Computed values

When CuInTe2 (I-42d) is measured, the volume is 29.33 Å³/atom (diffraction). Within SCAN, CuInTe2 [Pmn21] is found to have a mean atomic volume of 30 A^3/atom.
Within DFT-PBEsol, VFeCoPt [Pmmm, #47] (remark: doubtful) is found to have a mean atomic volume of 12 A^3/atom.
Within MACE-MPA-0 (machine-learned potential), Ca4TeSF4 [Cmmm] (-1.2% uniaxial strain along [010]) is found to have a mean atomic volume of 18 A^3/atom.
Within DFT (r2SCAN), Pb4GeS2Se3 [R-3m, #166] ((11-20) in-plane biaxial strain of -1.5%) is found to have a mean atomic volume of 26 A^3/atom.